DFT results

- ScTaO4 (space group C2/c), on the lattice of YTaO4: PBEsol calculated bandgap energy 3.53 eV
- RbFeTe2 (space group C2/c): LDA (remark: doubtful: the gap is so narrow that the bands may be crossed or inverted) calculated bandgap energy 0.11 eV
- KNa2LaI6 (space group R3), +1.5% biaxial strain in the (0001) plane: r²SCAN calculated bandgap energy 3.51 eV
- AsNb3 (space group Pm-3n, cubic): r2SCAN+SOC calculated bandgap energy 0.00 eV; vs experiment: AsNb3 (Ti3P type, P42/n): band gap 0 eV (a metal, no gap)
- Ba2CaO6Se (space group Fm-3m, cubic): HSE06 calculated bandgap energy 4.44 eV
- Ga4PtRu2 (space group I4/mmm, tetragonal): PBEsol+DMFT calculated bandgap energy 0.00 eV
- Rh4As4Te3S (space group Cm), on the lattice of Rh4As4Se3S: HISS (remark: doubtful) calculated bandgap energy 0.37 eV
- GeRu2SiY2 (space group P4mm, tetragonal), at 4 GPa: r²SCAN calculated bandgap energy 0.00 eV
- Ag2Cs2S4Ti (space group C222, orthorhombic): r²SCAN calculated bandgap energy 1.85 eV; vs experiment: Ag2Cs2S4Ti (P42/mcm): band gap 2.44 eV (optical absorption)
- Al4SbSn (space group P4/mmm, tetragonal): HSE06 calculated bandgap energy 0.00 eV
- InIr2Mg (space group P4/mmm, tetragonal): vdW-DF2 calculated bandgap energy 0.00 eV
- BiNbO4 (space group I41/amd): LDA calculated bandgap energy 2.67 eV; vs experiment: BiNbO4 (Pnna): band gap 3.08 eV (powder, diffuse reflectance)
- Ga2YZn2 (space group Fmmm, orthorhombic): OFR2 calculated bandgap energy 0.00 eV
- Al2S2Se (space group Imm2, orthorhombic), fixed Ga2S2Se cell: mTASK calculated bandgap energy 2.86 eV
- Sc2InYN4 (space group Cmmm): LDA calculated bandgap energy 0.69 eV
- Al2PAs (space group R-3m), on the lattice of Ga2PAs: N12-SX calculated bandgap energy 0.87 eV
- NbO4Sc (space group Cmc21, orthorhombic), +1.6% isotropic strain within the (001) plane: HSE06 calculated bandgap energy 4.41 eV; vs experiment: unstrained NbO4Sc (monoclinic wolframite-type, P2/c): band gap 4.8 eV (powder, UV-vis diffuse reflectance)
- Br4Cs2F2Se (space group I4/mmm, tetragonal): r2SCAN+D3(BJ)-ATM calculated bandgap energy 2.10 eV
- Al3PSb2 (space group P3m1, trigonal), fixed Ga3PSb2 cell: HISS+SOC calculated bandgap energy 1.19 eV
- Ag2POF5 (space group Imm2): HSE06 calculated bandgap energy 3.78 eV
- Hg2MgSe3 (space group P63mc, hexagonal), fixed MgCd2Se3 cell: ωB97X calculated bandgap energy 4.79 eV
- MgSnSbBi (space group R3m): HSE06 calculated bandgap energy 0.00 eV
- O5Pb2W (space group C2/c, monoclinic): HSE12 calculated bandgap energy 3.31 eV; vs experiment: band gap 3.4 eV (powder, UV/Vis reflectance edge)
- Sr2PdSe (space group R-3m), on the lattice of Ba2PdSe: r2SCANh calculated bandgap energy 1.31 eV